Computed values

r2SCAN predicts that CsB2C4 (P-62m) has a cell volume per atom of 15.6 A^3/atom.
r2SCAN+rVV10 gives Cs2AlBS4 (P2/c) a cell volume per atom of 28.0 A^3/atom.
r2SCAN predicts that Pb2SiO4 (C2) has a cell volume per atom of 18.1 A^3/atom. Experiment gives it a volume of 16.01 Å³/atom (diffraction).
r2SCAN predicts that PtAl5 (I4/mcm) has a cell volume per atom of 16.8 A^3/atom.
r2SCAN gives MgTaN2 (I41/amd) a cell volume per atom of 10.2 A^3/atom.
r2SCAN+rVV10 gives NaB2N2 (Pmc21) a cell volume per atom of 16.4 A^3/atom.
PBE gives Bi2Te3 (R-3m) a cell volume per atom of 36.9 A^3/atom. When it is measured, the volume is 33.95 Å³/atom (diffraction).
r2SCAN+D4 predicts that GeNCl (Pmmn) has a cell volume per atom of 16.0 A^3/atom.
r2SCAN predicts that HoZrO3 (Pnma) has a cell volume per atom of 12.6 A^3/atom.
BEEF-vdW predicts that SrTeO3 (Ama2) has a cell volume per atom of 17.6 A^3/atom. As measured, SrTeO3 (C2) has a volume of 17.89 Å³/atom (295 K, diffraction).
r2SCAN gives TaNb2N5 (Cmcm) a cell volume per atom of 12.8 A^3/atom.
r2SCAN predicts that CaCo2PtO6 (C2) has a cell volume per atom of 11.8 A^3/atom.
r2SCAN gives MoSi2-type Zr2Pd a cell volume per atom of 20.1 A^3/atom. As measured, it has a volume of 19.87 Å³/atom (diffraction).
r2SCAN gives Hg2Si2O5 (C2) a cell volume per atom of 16.7 A^3/atom.
r2SCAN gives Ba2ThMn2As4 (R-3m) a cell volume per atom of 28.2 A^3/atom.
r2SCAN predicts that Ba2HgZnS4 (P21) has a cell volume per atom of 26.4 A^3/atom.
r2SCAN+rVV10 gives PtSe2 (P63mc) a cell volume per atom of 22.0 A^3/atom. When PtSe2 (P-3m1) is measured, the volume is 20.18 Å³/atom (diffraction).
r2SCAN+rVV10 gives ZrSeS (P-3m1) a cell volume per atom of 24.2 A^3/atom.
r2SCAN+rVV10 gives ordered Rb0.5Na0.5NbO3 (R3m) a cell volume per atom of 12.9 A^3/atom.
r2SCAN predicts that MgVN2 (R-3m) has a cell volume per atom of 9.2 A^3/atom.
HSE06+D3 predicts that Na2ZnS2 (Ibam) has a cell volume per atom of 19.7 A^3/atom.
r2SCAN+rVV10 gives Al2TeSe4 (I4/m) a cell volume per atom of 25.9 A^3/atom.
r2SCAN predicts that TaMoS4 (Cm) has a cell volume per atom of 19.6 A^3/atom.
r2SCAN+rVV10 predicts that Hg3CrO6 (R3m) (no spin) has a cell volume per atom of 15.1 A^3/atom.
r2SCAN gives KSnO2F (Pmma) a cell volume per atom of 13.8 A^3/atom.
r2SCAN+rVV10 gives NiTl (P6/mmm) a cell volume per atom of 17.8 A^3/atom.
r2SCAN predicts that La4PoO4Se (P4/mmm) has a cell volume per atom of 21.9 A^3/atom.
r2SCAN gives PbSn(BF4)F3 (P1) a cell volume per atom of 15.8 A^3/atom.
r2SCAN+rVV10 gives Ba3Ge3I2 (C2/m) a cell volume per atom of 36.2 A^3/atom.
r2SCAN+rVV10 gives Na2MgSnTe4 (I-42m) a cell volume per atom of 30.6 A^3/atom.
r2SCAN predicts that D8m W5Si3 has a cell volume per atom of 14.3 A^3/atom.
r2SCAN+rVV10 gives AgInSiTe4 (I-4) a cell volume per atom of 31.6 A^3/atom.